| formula | space group | case | lab value | functional | remark | result |
|---|---|---|---|---|---|---|
| rutile GeO2 | P42/mnm | - | C12 188.2 GPa (single crystal, ultrasonics), Poisson's ratio 0.26 (tetragonal), longitudinal speed of sound 8.56 km/s (rutile, 293 K, Hill average of single-crystal elastic constants, ultrasonic pulse) | PBEsol | doubtful | elastic constant C12 189.9 GPa; Poisson's ratio (Hill average) 0.266; longitudinal speed of sound in a polycrystal 8.296 km/s |
| Nb3Sb | Pm-3n | - | volume 18.19 Å³/atom (diffraction) | PBE | - | volume 18.5 Å³/atom |
| HfO4Sn | P2/c | -2.4% biaxial strain in the (010) plane | - | PBE | doubtful | hole mass (harmonic mean over directions) 3.284 m_e |
| ordered Cs0.5Rb0.5Cl | P-3m1 | - | - | MACE-MPA-0 (machine-learned potential) | - | volume 40.0 Å³/atom |
| 2H-Se2W | P63/mmc | +1.5% biaxial strain in the (0001) plane | unstrained Se2W (layer-type, P63/mmc): band gap 1.2 eV | GW (G₀W₀@PBE) | - | calculated band gap 1.31 eV |
| 1T-S2Ti | P-3m1 | - | - | rev-vdW-DF2 | - | lowest optical phonon at the zone centre (negative if imaginary) 151.7 cm⁻¹ |
| PbS2Sn | Pmc21 | - | - | LDA | - | volume 23.6 Å³/atom |
| AgPtW2 | Pmm2 | - | - | r2SCAN | - | density 17.71 g/cm³; mean distance to the nearest neighbour 2.734 Å; lattice constant a 2.739 Å; lattice constant b 4.542 Å; lattice constant c 5.053 Å; mean distance from the Ag site to its 12 nearest neighbours 2.818 Å |